First-principles data

compound & space group & system & method & remark & result & observed \\
\hline
NiNb$_{2}$Te$_{6}$ & C2/m, #12 & - & r²SCAN+rVV10 & - & net magnetic moment μ 0.00 μ_B/atom & - \\
KCo2Al8Si & Cmmm & - & r2SCAN & - & formation energy -0.30 eV/atom & - \\
Nb$_{2}$Zr$_{3}$Si$_{3}$O & P6$_{3}$/mcm, #193 & - & r2SCAN & - & V/N 15.7 A^3/atom & - \\
KYSnS4 & P21/c & - & HSEsol & - & calculated minimum vertical gap between the valence and conduction bands 2.00 eV; bandgap calculated with spin–orbit coupling (SOC) 1.99 eV; crystallographic density D$_{x}$ 3.81 g/cm³; decomposition energy (negative if stable) 46 meV per atom & - \\
ZnYSi & P$\bar{6}$m2, #187 & spin-orbit: if heavy & r2SCAN & - & electrical resistivity of a square nanowire 8 nm wide at 300 K (r2SCAN, with any SOC correction) 34.2 μΩ·cm & - \\
MnHf2S4 & Fd-3m & - & r²SCAN, for the best-conducting or the mean polarisation & above a zero of ε1 at 1.69 eV that is too damped to count & E$_{pl}$ of the lowest plasmon mode (best-conducting or average polarization) 19.87 eV & - \\
Sn$_{2}$Sr$_{4}$Se$_{9}$ & Pbam, #55 & - & HSE06 & - & calculated band gap E$_{g}$ 1.58 eV & - \\
Tl$_{4}$Si$_{2}$Te$_{5}$Se & C2, #5 & - & r²SCAN+rVV10 & - & G 4 GPa; tensile modulus 12 GPa & - \\
spinel Ga$_{2}$ZnO$_{4}$ & Fd$\bar{3}$m, #227 & - & r2SCAN & - & bulk modulus B$_{0}$ 198 GPa & bulk modulus 233 GPa (spinel) \\
Be$_{5}$ZnO$_{6}$ & P31m, #157 & - & r2SCAN & - & G 131 GPa; tensile modulus 325 GPa & - \\
(101)-oriented AgLaCaSe$_{3}$ surface & Pnma, #62 & - & r2SCAN & - & specific surface energy 0.51 J m-2 & - \\
Pt$_{2}$MnCuO$_{7}$ & P$\bar{1}$, #2 & - & r²SCAN+U & - & G 83 GPa; tensile modulus 217 GPa & - \\
Sc$_{6}$SeO$_{12}$ & R$\bar{3}$, #148 & - & HSE06 & - & largest principal value of the lattice thermal conductivity tensor at 300 K (HSE06, phonon BTE) 6.85 W/m·K & - \\
Mo$_{2}$Ta$_{2}$O$_{11}$ & C2/m, #12 & - & HSE06 & - & calculated minimum vertical gap between the valence and conduction bands 3.37 eV; bandgap calculated with spin–orbit coupling (SOC) 2.58 eV & - \\
HfRb$_{2}$O$_{3}$ & P2$_{1}$, #4 & - & r²SCAN0 & - & V/N 21.5 A^3/atom & - \\
Zn$_{3}$Ta & Pm$\bar{3}$m, #221 & - & revTPSS & - & V/N 14.4 A^3/atom & - \\
Al$_{3}$Ga$_{6}$Cu$_{4}$Ni$_{2}$ & P4/mmm, #123 & - & r2SCAN & - & crystallographic density D$_{x}$ 6.87 g/cm³; decomposition energy (negative if stable) 30 meV per atom; cohesive energy of the solid 3.77 eV/atom; total DOS at the Fermi energy 0.28 per eV per atom & - \\
La$_{3}$SbO$_{3}$ & C2/c, #15 & temperature: 300 & r2SCAN & - & 4-phonon to total scattering rate ratio for heat-carrying modes (phonon BTE, r2SCAN, 300 K) 5.4 %; MFP below which phonons contribute 50% of κ$_{lat}$ at 300 K (r²SCAN, BTE) 35.0 nm & - \\
Ba1 Ca1 F6 La2 O2 & R3m, No. 160 & - & r2SCAN & - & bulk modulus B$_{0}$ 92 GPa & - \\
LiN$_{3}$ & C2/m, #12 & - & r²SCANh & without LO-TO splitting & highest Γ-point phonon frequency 2243 cm-1 & highest zone-centre phonon 2092 cm⁻¹ (infrared-active asymmetric azide stretch) \\
HgMgS$_{2}$ & P$\bar{4}$m2, #115 & - & r2SCAN & - & net magnetic moment μ 0.00 μ_B/atom & - \\
PbTi$_{6}$Te & Pm$\bar{3}$, #200 & - & r²SCAN+rVV10 & the magnetic order is undecided & max. atomic moment 0.57 Bohr magnetons; volume magnetization μ$_{0M}$ 0.40 T; spin polarization ratio at the Fermi energy (absolute value) 6 %; energy of the lowest non-ferromagnetic order relative to the ferromagnetic state 4 meV per magnetic atom & - \\
Al$_{17}$Ga$_{3}$TcMo$_{2}$Nb & P312, #149 & spin-orbit: if heavy & r2SCAN & - & electrical resistivity of a square nanowire 8 nm wide at 300 K (r2SCAN, with any SOC correction) 43.3 μΩ·cm & - \\
HgMg$_{4}$S$_{5}$ & R3m, #160 & - & HSE06 & - & largest principal value of the lattice thermal conductivity tensor at 300 K (HSE06, phonon BTE) 11.04 W/m·K; proportion of κ$_{lat}$ remaining with grain-boundary scattering in 50 nm grains at 300 K (HSE06 hybrid functional) 63 % & - \\